{"compound": "ZrVC", "space_group": "C2/m, no. 12", "method": "LDA", "electronic density of states near the Fermi level (within about 0.2 eV) [states/eV per atom]": 0.771}
{"compound": "Pt₂CuAl", "space_group": "P4mm, no. 99", "method": "PBEsol", "electronic density of states near the Fermi level (within about 0.2 eV) [states/eV per atom]": 0.355, "mean magnitude of the group velocity on the Fermi surface [10⁵ m/s]": 5.215, "unscreened plasma energy averaged over polarisation directions [eV]": 4.833, "in-plane Drude plasma frequency [eV]": 5.515, "Drude ħω_p (c-axis component) [eV]": 3.042, "orientation-averaged ρλ product [10⁻¹⁶ Ω m²]": 13.20}
{"compound": "PdPt₅Fe₂", "space_group": "I4/mmm, no. 139", "method": "HSEsol", "remark": "not the ground state", "electronic density of states near the Fermi level (within about 0.2 eV) [states/eV per atom]": 0.393, "spin polarization near the Fermi level [%]": -21.77, "maximum local spin moment [μB]": 3.819}
{"compound": "Pd2Ni", "space_group": "I4/mmm", "method": "r2SCAN", "electronic density of states near the Fermi level (within about 0.2 eV) [states/eV per atom]": 0.894, "mean magnitude of the group velocity on the Fermi surface [10⁵ m/s]": 4.054, "spin polarization near the Fermi level [%]": -73.26, "maximum local spin moment [μB]": 1.070}
{"compound": "V₈Pt", "space_group": "I4/mmm, no. 139", "method": "HSE06", "electronic density of states near the Fermi level (within about 0.2 eV) [states/eV per atom]": 0.718}
{"compound": "Ti₃NbCN₃", "space_group": "Pmm2, no. 25", "method": "PBEsol", "electronic density of states near the Fermi level (within about 0.2 eV) [states/eV per atom]": 0.381, "Voigt–Reuss–Hill shear modulus [GPa]": 198.3, "isotropic Young's modulus in the Voigt–Reuss–Hill (VRH) scheme [GPa]": 487.7, "Hill-averaged Poisson ratio": 0.230, "longitudinal wave velocity of the polycrystalline aggregate [km/s]": 9.566, "transverse acoustic velocity vT in polycrystalline form [km/s]": 5.668}
{"compound": "SrCaPt₂Ga", "space_group": "Imm2, no. 44", "method": "rev-vdW-DF2", "electronic density of states near the Fermi level (within about 0.2 eV) [states/eV per atom]": 0.403}
{"compound": "TiPd₂", "space_group": "I4/mmm, no. 139", "system": "ε_[100] = +2%, uniaxial", "method": "LDA", "electronic density of states near the Fermi level (within about 0.2 eV) [states/eV per atom]": 0.597, "mean magnitude of the group velocity on the Fermi surface [10⁵ m/s]": 3.540, "stress along the uniaxial loading direction (positive for tension) [GPa]": -3.003}
{"compound": "TiNi6In", "space_group": "P4/mmm", "method": "r2SCAN", "electronic density of states near the Fermi level (within about 0.2 eV) [states/eV per atom]": 0.803}
{"compound": "ReNiPdSe₆", "space_group": "P312, no. 149", "system": "at the lattice parameters of MnNiPdSe₆", "method": "rev-vdW-DF2", "electronic density of states near the Fermi level (within about 0.2 eV) [states/eV per atom]": 0.779}
{"compound": "3R-niobium(IV) selenide", "space_group": "R3m, no. 160", "method": "HSEsol", "electronic density of states near the Fermi level (within about 0.2 eV) [states/eV per atom]": 0.725, "mean magnitude of the group velocity on the Fermi surface [10⁵ m/s]": 2.995}
{"compound": "NaCa₃Zn₂", "space_group": "P4mm, no. 99", "method": "PBEsol", "electronic density of states near the Fermi level (within about 0.2 eV) [states/eV per atom]": 0.727}
{"compound": "YPdP", "space_group": "P6₃/mmc, no. 194", "system": "+1% (0001) biaxial strain", "method": "LDA", "electronic density of states near the Fermi level (within about 0.2 eV) [states/eV per atom]": 0.358, "ΔE vs. the undeformed cell [meV atom⁻¹]": 2.871, "⟨σ∥⟩ (tension positive) [GPa]": 2.839}
{"compound": "ZrIrGa₅", "space_group": "P4/mmm, no. 123", "method": "HSE06", "electronic density of states near the Fermi level (within about 0.2 eV) [states/eV per atom]": 0.304}
{"compound": "AgCuSn4", "space_group": "P4/mmm", "method": "LDA", "electronic density of states near the Fermi level (within about 0.2 eV) [states/eV per atom]": 0.446}
{"compound": "ordered RhCd₀.₅Zn₁.₅", "space_group": "Cmmm, no. 65", "method": "optB88-vdW", "electronic density of states near the Fermi level (within about 0.2 eV) [states/eV per atom]": 0.318}
{"compound": "AlGa₂Ge", "space_group": "P4/mmm, no. 123", "method": "WC", "electronic density of states near the Fermi level (within about 0.2 eV) [states/eV per atom]": 0.375}
{"compound": "TiHfWC₃", "space_group": "Imm2, no. 44", "method": "r2SCAN", "electronic density of states near the Fermi level (within about 0.2 eV) [states/eV per atom]": 0.287, "unscreened plasma energy averaged over polarisation directions [eV]": 5.693, "orientation-averaged ρλ product [10⁻¹⁶ Ω m²]": 10.76}
{"compound": "L12 Ni₃Fe", "system": "+2.4% (001) biaxial strain", "experimental value": "unstrained Ni3Fe (Pm-3m): ordered moment = 2.97 μB (for Fe, neutron diffraction)", "method": "PBEsol", "electronic density of states near the Fermi level (within about 0.2 eV) [states/eV per atom]": 0.759, "mean magnitude of the group velocity on the Fermi surface [10⁵ m/s]": 2.913, "spin polarization near the Fermi level [%]": -58.50, "maximum local spin moment [μB]": 2.896, "ΔE vs. the undeformed cell [meV atom⁻¹]": 10.00, "⟨σ∥⟩ (tension positive) [GPa]": 5.883}
{"compound": "TiNi₂", "space_group": "Fd-3m, no. 227", "method": "TPSS", "electronic density of states near the Fermi level (within about 0.2 eV) [states/eV per atom]": 1.354}
{"compound": "AgHg₂Cu₃", "space_group": "P-3m1, no. 164", "method": "mTASK", "electronic density of states near the Fermi level (within about 0.2 eV) [states/eV per atom]": 0.257}
{"compound": "CsCl-type LaCd", "method": "BEEF-vdW", "electronic density of states near the Fermi level (within about 0.2 eV) [states/eV per atom]": 1.435, "mean magnitude of the group velocity on the Fermi surface [10⁵ m/s]": 2.735, "unscreened plasma energy averaged over polarisation directions [eV]": 3.695, "orientation-averaged ρλ product [10⁻¹⁶ Ω m²]": 14.01}
{"compound": "CrB-type tantalum monoboride", "system": "under +3% shear between [100] and [010]", "method": "HSE03", "electronic density of states near the Fermi level (within about 0.2 eV) [states/eV per atom]": 0.193, "mean magnitude of the group velocity on the Fermi surface [10⁵ m/s]": 7.075, "ΔE vs. the undeformed cell [meV atom⁻¹]": 7.992, "σ_shear [GPa]": 7.644}
{"compound": "gray tin (elemental tin)", "method": "HSE06", "electronic density of states near the Fermi level (within about 0.2 eV) [states/eV per atom]": 0.009}